DFT results

- trigonal Al5Cr3O12 (space group P321, No. 150): r2SCAN+U mean atomic volume 8.9 Å^3/atom
- tetragonal CuO (space group P4/mbm, No. 127): r2SCAN+U shear modulus 38 GPa, Young's modulus 106 GPa; vs experiment: CuO (C2/c): shear modulus 47 GPa (polycrystal, measured elastic data extrapolated to full density), Young's modulus 125 GPa (polycrystal, measured elastic data extrapolated to full density)
- CrIr2Ag (space group P63/mmc): r²SCAN formation energy from the elements -0.02 eV per atom
- monoclinic O3TiZr (space group Cc, No. 9): r2SCAN+U mean atomic volume 12.1 Å^3/atom
- orthorhombic C2Co2LuY (space group Pmmm, No. 47): PBEsol+DMFT at 600 K with a fixed double counting magnetic-ion character at the poorer band edge in DMFT, set to 0 if gapless or if a wide band determines the gap 0.00 %
- monoclinic Au5SrTi3 (space group P2_1/m, No. 11): r²SCAN mean atomic volume 20.1 Å^3/atom
- monoclinic AlSb4Y3 (space group P2/m, No. 10): r2SCAN+rVV10 density 5.55 g/cm³, energy relative to competing phases 95 meV per atom, atomisation energy per atom 4.51 eV per atom, total DOS at the Fermi energy 0.11 per eV per atom
- AgCu2SbS4 (space group I-42m): r²SCAN shear modulus 22 GPa, Young's modulus 59 GPa
- orthorhombic CoLi2N (space group Immm, No. 71), double counting: fixed, bands: r2scan, kelvin: 600: r2SCAN+DMFT at 600 K with a fixed double counting, paramagnetic calculated paramagnetic-phase band gap from dynamical mean-field theory 0.0 eV, maximum persistent local magnetic moment along one axis in the paramagnetic state (DMFT) 0.49 Bohr magnetons, largest instantaneous local magnetic moment along one axis from DMFT 1.51 Bohr magnetons
- orthorhombic O5Y4 (space group I2_12_12_1, No. 24): r2SCAN+rVV10 density 4.85 g/cm³, energy relative to competing phases 56 meV per atom, atomisation energy per atom 7.09 eV per atom
- orthorhombic Co3SiTa2 (space group Cmcm, No. 63): PBEsol+DMFT at 600 K with a fixed double counting magnetic-ion character at the poorer band edge in DMFT, set to 0 if gapless or if a wide band determines the gap 0.00 %
- orthorhombic FGaPt2Se5 (space group Pmm2, No. 25): r2SCAN+rVV10 density 7.70 g/cm³, energy relative to competing phases 39 meV per atom, atomisation energy per atom 4.12 eV per atom